Calculated properties

PET-OMAD-S (machine-learned potential) run on tetragonal Pt2Si finished: formation energy = -0.51 eV atom⁻¹; vs expt.: formation enthalpy -213.4 kJ/mol
GGA-PBEsol run on Na2ZnGeSeS3 [Cm], constrained to the Na2ZnSnSeS3 lattice (remark: without LO-TO splitting) finished: highest phonon wavenumber at q = 0 (without LO–TO splitting) = 348 cm-1
r²SCAN run on ZnHgSi2O6 [R3] finished: formation energy = -1.89 eV atom⁻¹
TPSS run on TaSn [P6/mmm] finished: formation energy = 0.05 eV atom⁻¹
AM05 run on Mg2CdSc6Hg3 [Cmmm] (remark: doubtful: it includes the strain energy of another functional's geometry) finished: formation energy = -0.33 eV atom⁻¹
GGA-PBEsol run on MnPd2PtO6 [Cmmm] (remark: doubtful: the cell and its end members may not have kept one structure) finished: mixing enthalpy with respect to Cmmm MnPt3O6 and Cmmm MnPd3O6 = -0.865 meV/atom
GGA-PBEsol run on Rh2CuTi3 [Cmmm] finished: Debye temperature ΘD from the average sound velocity = 317.7 K
BEEF-vdW run on Al4NP2As [P-4m2] finished: volume = 18.3 Å^3/atom
GGA-PBEsol run on Ba4PtPd [C2/m] finished: density of states within about 0.2 eV of the Fermi energy = 0.458 states/eV per atom
HSE06 run on IrPS [P213], +3.6% uniaxial strain along [001], other dimensions held (remark: without LO-TO splitting) finished: highest phonon wavenumber at q = 0 (without LO–TO splitting) = 476 cm-1
GGA-PBEsol run on SnPbAuI7 [P1] finished: lowest ω_opt(Γ) (< 0 if imaginary) = 22.73 cm-1
SOGGA run on Mg3HgO4 [P4/nmm] finished: density of states within about 0.4 eV of the Fermi energy = 0.043 states/eV per atom
rSCAN run on Ag2CuPS4 [I-4] (remark: doubtful: it includes the strain energy of another functional's geometry) finished: formation energy = -0.31 eV atom⁻¹
AM05 run on CsLiTeO4 [F-43m] finished: Hill shear modulus = 10.52 GPa, VRH Young's modulus = 28.19 GPa, elastic stiffness c11 = 35.38 GPa, elastic stiffness c12 = 26.41 GPa, elastic stiffness c44 = 18.38 GPa
GGA-PBEsol run on Ge5SSe3Te [R3m], +1% biaxial strain parallel to (0001) finished: calculated Eg^dir = 0.308 eV
HISS run on LiCl [P63/mmc] finished: volume = 19.5 Å^3/atom; vs expt.: LiCl (Fm-3m): volume 17.00 Å³/atom (diffraction)